{"compound": "ZrSi₇C₈", "space_group": "P3m1", "method": "GFN1-xTB (tight binding)", "theoretical Eg (direct) [eV]": 1.058}
{"compound": "GeSi5N8", "space_group": "Pm", "system": "-2% biaxial strain in the (010) plane", "method": "r2SCAN", "electron band mass [m₀]": 0.49}
{"compound": "Ba2FeTaO6", "space_group": "P4/mmm", "method": "WC", "remark": "not the ground state", "theoretical E_gap [eV]": 0.00}
{"compound": "Pb₂TiNbO₆", "space_group": "P4/mmm", "method": "PBE", "near-Fermi-level density of states (DOS, window half-width ≈ 0.2 eV) [states/eV per atom]": 0.239}
{"compound": "10H-ZnS", "space_group": "P63mc", "system": "+0.5% biaxial strain in the (0001) plane", "method": "PBEsol", "directional harmonic mean hole mass ⟨1/mh*⟩⁻¹ [m₀]": 0.388, "lab value": "unstrained ZnS (phase not stated): hole mass = 0.58 m_e (300 K, zincblende and wurtzite not distinguished)"}
{"compound": "t-zirconium(IV) oxide", "system": "+1.5% (001) biaxial strain", "method": "RPBE", "theoretical E_gap [eV]": 3.82, "lab value": "unstrained ZrO2 (tetragonal, P42/nmc): band gap = 5.8 eV"}
{"compound": "copper indium oxide (CuInO₂)", "space_group": "P4mm", "method": "PBE", "volume [Å3/atom]": 13.4, "lab value": "CuInO2 (R-3m): volume = 13.60 Å³/atom (diffraction)"}
{"compound": "Mg₅Co₉P₇", "space_group": "P6̄", "method": "PET-OMat-S (machine-learned potential)", "wavenumber of the lowest-lying optical phonon at the Brillouin zone centre (negative if imaginary) [cm-1]": 105.5}
{"compound": "LiCr₃O₈", "space_group": "Pnnm", "system": "+2% axial strain along [001] at fixed cross-section", "method": "PET-OMat-S (machine-learned potential)", "remark": "not the ground state", "strain energy [meV atom⁻¹]": 2.523, "longitudinal stress in uniaxial tension (+) or compression (−) [GPa]": 3.195}
{"compound": "MnCoNi", "space_group": "P3m1", "system": "-1.5% (0001) biaxial strain", "method": "WC", "remark": "doubtful", "magnetic moment [μ_B/atom]": 0.00}
{"compound": "GeBi₂Te₄", "system": "two-dimensional (2D) nanosheet", "method": "HSE06", "remark": "doubtful: the step to a band edge, which was taken from another method's bands, may not hold here", "ionization energy [eV]": 4.85}
{"compound": "ordered Ga₀.₂₅Al₀.₇₅As", "space_group": "Amm2", "system": "-1.5% strain applied along the [100] axis", "method": "PBEsol", "remark": "doubtful: the k-mesh, or the interpolation on it, may be too coarse", "static k value": 12.4}
{"compound": "GeGa₂Te₄", "space_group": "R3̄m", "system": "under an applied pressure of 3 GPa", "method": "rSCAN", "near-Fermi-level density of states (DOS, window half-width ≈ 0.2 eV) [states/eV per atom]": 0.432}
{"compound": "TaCrAlC", "space_group": "P6₃mc", "method": "MACE-MPA-0 (machine-learned potential)", "volume [Å3/atom]": 13.0}
{"compound": "zincblende indium monophosphide", "space_group": "F4̄3m", "method": "GW (G0W0 from LDA)", "theoretical E_gap [eV]": 1.16, "lab value": "band gap = 1.35 eV (300 K)"}
{"compound": "MgTiO3", "space_group": "I4/mcm", "method": "PBE", "maximum zone-centre phonon frequency ω_max of the modelled cell [cm-1]": 859.8}
{"compound": "MnCo₄Ni₃", "space_group": "P4̄m2", "system": "+2% axial strain along [001] at fixed cross-section", "method": "PBEsol", "near-Fermi-level density of states (DOS, window half-width ≈ 0.2 eV) [states/eV per atom]": 1.111, "spin polarization ratio near the Fermi energy [%]": -52.67, "max. atomic spin moment ms [μ_B]": 2.993}
{"compound": "ordered W₀.₅Mo₀.₅O₃", "space_group": "Imma", "system": "-0.5% (100) biaxial strain", "method": "PET-OMAD-S (machine-learned potential)", "strain energy [meV atom⁻¹]": 0.838, "average in-plane normal stress (+ tensile, − compressive) [GPa]": -1.993}
{"compound": "ordered Ga₀.₅Al₀.₅N", "space_group": "P3m1", "method": "PBE", "electron band mass [m₀]": 0.24}
{"compound": "ordered Na₀.₅Li₀.₅NbO₃", "space_group": "R3", "system": "under an applied pressure of 8 GPa", "method": "PBEsol", "static k value": 39.3}
{"compound": "Lu₂ScMg₉", "space_group": "P3̄m1", "method": "RPBE", "E_f [eV per atom]": -0.02}
{"compound": "magnesium germanium nitride (MgGeN₂)", "space_group": "P3m1", "method": "PET-OMat-S (machine-learned potential)", "E_f [eV per atom]": -0.43}
{"compound": "ZnGeSe₂", "space_group": "P4mm", "method": "SCAN", "theoretical E_gap [eV]": 0.00}
{"compound": "EuSrTi₂O₆", "space_group": "P4/mmm", "method": "PBEsol", "E_f [eV per atom]": -3.30}
{"compound": "W2MoS4Se2", "system": "sheet, +2% biaxial strain in its plane", "method": "PET-MAD-S 1.6+D3(BJ) (machine-learned potential)", "strain energy [meV atom⁻¹]": 12.69, "average in-plane stress (tensile positive) [N/m]": 3.264}
{"compound": "zincblende boron monophosphide", "system": "-1.5% (111) biaxial strain", "method": "GFN1-xTB (tight binding)", "strain energy [meV atom⁻¹]": 7.190, "average in-plane normal stress (+ tensile, − compressive) [GPa]": -6.614}
{"compound": "Ce2ZrSe6", "space_group": "P-3m1", "method": "PBEsol", "remark": "doubtful", "stiffness matrix element C44 [GPa]": 22.12, "VRH Poisson's ratio": 0.380, "isotropic aggregate VP [km s⁻¹]": 3.919, "transverse acoustic velocity vT in polycrystalline form [km s⁻¹]": 1.722, "Debye temperature ΘD from the average sound velocity [K]": 198.4}
{"compound": "TiSSe", "space_group": "R3m", "system": "lattice parameters set to MoSSe values", "method": "PBE", "theoretical E_gap [eV]": 0.00}
{"compound": "KBiCrO₃", "space_group": "Imm2", "method": "MACE-MPA-0 (machine-learned potential)", "remark": "doubtful: it relaxed to a cell whose proportions differ from the given one's by over 8%; without LO-TO splitting", "highest Γ-point phonon frequency [cm-1]": 518}
{"compound": "InAl₂P₂As", "space_group": "P3m1", "method": "LDA", "electron band mass [m₀]": 0.34}
{"compound": "delta-Pd₂Al₃", "system": "-3% (112̄0) biaxial strain", "method": "MEAM (force field)", "strain energy [meV atom⁻¹]": 17.16, "average in-plane normal stress (+ tensile, − compressive) [GPa]": -6.593}
{"compound": "Pt₃CoGeSi₃", "space_group": "Pm", "system": "-1.5% (001) biaxial strain", "method": "r2SCAN", "maximum first-shell bond length around silicon [Å]": 2.736, "(001) out-of-plane strain [%]": 1.458}